{"compound": "BAl5P6", "space_group": "Cm", "method": "DFT-PBE", "E_form [eV atom⁻¹]": -0.47}
{"compound": "HfWO4", "space_group": "P21", "system": "+3.6% uniaxial strain along [100]", "method": "DFT-PBE", "volume per atom [Å^3/atom]": 11.3}
{"compound": "Hf2ZrSnSe8", "space_group": "R3m", "method": "DFT-PBE", "density of electronic states g(E) within roughly 0.4 eV on either side of the Fermi level [states/eV per atom]": 0.305}
{"compound": "CrMnSe2", "space_group": "P4/mmm", "method": "DFT-HSE06", "magnetic moment per atom [μB/atom]": 2.25}
{"compound": "Ba5SrMn6O18", "space_group": "P-6m2", "method": "DFT-r2SCAN", "maximum local spin moment [μ_B]": 2.780}
{"compound": "Mg3ZnSe4", "space_group": "Pm-3m", "method": "DFT-r2SCAN", "remark": "doubtful", "density of electronic states g(E) within roughly 0.2 eV on either side of the Fermi level [states/eV per atom]": 0.022}
{"compound": "PdHg2Zn", "space_group": "Pmm2", "system": "-3% (001) biaxial strain", "method": "optB88-vdW", "density of electronic states g(E) within roughly 0.2 eV on either side of the Fermi level [states/eV per atom]": 0.357, "average in-plane stress (tensile positive) [GPa]": -2.260}
{"compound": "CuAl", "space_group": "Pm-3m", "method": "DFT-PBE", "E_form [eV atom⁻¹]": -0.15, "measured": "CuAl (C2/m): formation enthalpy -9.8 kcal/mol (298 K)"}
{"compound": "Pb2ZnO3", "space_group": "C2/m", "system": "on the lattice of Sn2ZnO3", "method": "HSE06@PBE", "calculated band gap [eV]": 2.10}
{"compound": "GeBiSbS4", "space_group": "I-4m2", "system": "under an applied pressure of 8 GPa", "method": "DFT-PBEsol", "relative volume variation [%]": -9.598}
{"compound": "SnSSe", "space_group": "R3m", "system": "cell parameters taken from WSSe", "method": "TPSS", "density of electronic states g(E) within roughly 0.2 eV on either side of the Fermi level [states/eV per atom]": 0.565, "mean magnitude of the group velocity on the Fermi surface [10⁵ m/s]": 7.275}
{"compound": "Sr2AlNbO6", "space_group": "P4/mmm", "system": "uniaxial strain ε = +1.5% along [100]", "method": "HSE06@PBE", "calculated lowest direct band-gap energy E_dir [eV]": 3.026}
{"compound": "NbSeTe", "system": "2D sheet", "method": "DFT (LDA)", "remark": "doubtful", "electron work function [eV]": 5.47}
{"compound": "TiO2", "space_group": "P63/mmc", "method": "DFT-HSE06", "calculated lowest direct band-gap energy E_dir [eV]": 4.875, "measured": "TiO2 (anatase, I41/amd): smallest direct gap 3.98 eV (experiment quoted from earlier work)"}
{"compound": "B2NP", "space_group": "P3m1", "method": "GFN1-xTB (tight binding)", "B0 [GPa]": 218}
{"compound": "ZrWN2", "space_group": "R-3m", "method": "DFT-PBEsol", "volume per atom [Å^3/atom]": 10.8}
{"compound": "FeNiB2", "space_group": "Pmc21", "method": "PET-MAD-S 1.6 (machine-learned potential)", "volume per atom [Å^3/atom]": 7.8}
{"compound": "TaMoSi2", "space_group": "R-3m", "method": "MS2", "calculated band gap [eV]": 0.00}
{"compound": "ordered Si0.5Sn0.5", "space_group": "P-3m1", "method": "DFT-PBEsol", "cell parameter a [angstrom]": 4.150, "c-axis length [angstrom]": 7.100, "calculated density [g cm⁻³]": 4.603, "mean nearest-neighbour distance [angstrom]": 2.533, "shortest interatomic distance involving Sn [angstrom]": 2.592}
{"compound": "ordered Sn0.75Ge0.25O2", "space_group": "Pmmm", "system": "-0.5% (001) biaxial strain", "method": "HSE06@PBE", "calculated lowest direct band-gap energy E_dir [eV]": 2.654}
{"compound": "InBP2", "space_group": "R3m", "method": "DFT-PBEsol", "remark": "doubtful: it includes the strain energy of another functional's geometry", "E_form [eV atom⁻¹]": 0.14}
{"compound": "Mo2TiVO8", "space_group": "Pmmm", "method": "DFT-r2SCAN", "remark": "doubtful: the cell isn't fully relaxed", "volume per atom [Å^3/atom]": 10.8}
{"compound": "GeZr4O10", "space_group": "I4/mmm", "system": "at 12 GPa", "method": "PET-OMAD-S (machine-learned potential)", "volume per atom [Å^3/atom]": 10.1}
{"compound": "TlNaI2", "space_group": "P4/mmm", "method": "DFT-PBEsol", "directionally averaged hole effective mass (harmonic mean) [m_e]": 0.567}